Computed values

Calculations on Mg5CBi2 (space group C2/c) with r2SCAN+rVV10 yield a volume per atom of 23.0 Å3/atom.

With r2SCAN+U, we obtain for Li2Cr2B4O9(OH)3 (space group Pc) a volume per atom of 7.3 Å3/atom.

Calculations on Sc(AsF6)F2 (space group P21/c) with r2SCAN+rVV10 yield a volume per atom of 14.6 Å3/atom.

With r2SCAN+rVV10, we obtain for Sn4As2Se (space group I4/mmm) a volume per atom of 26.6 Å3/atom.

Calculations on Nb3V2Mn7 (space group R3m) with DFT (r2SCAN) yield a volume per atom of 14.0 Å3/atom.

With HSE06+D3, we obtain for 1T-MnTe2 a volume per atom of 24.6 Å3/atom. Measurements on MnTe2 (Pa-3) find a volume of 27.89 Å³/atom (diffraction).

Calculations on CuCoScF7 (space group P21/c) with r2SCAN+U yield a volume per atom of 12.2 Å3/atom.

With r2SCAN+rVV10, we obtain for KTcAs (space group P4/nmm) a volume per atom of 23.2 Å3/atom.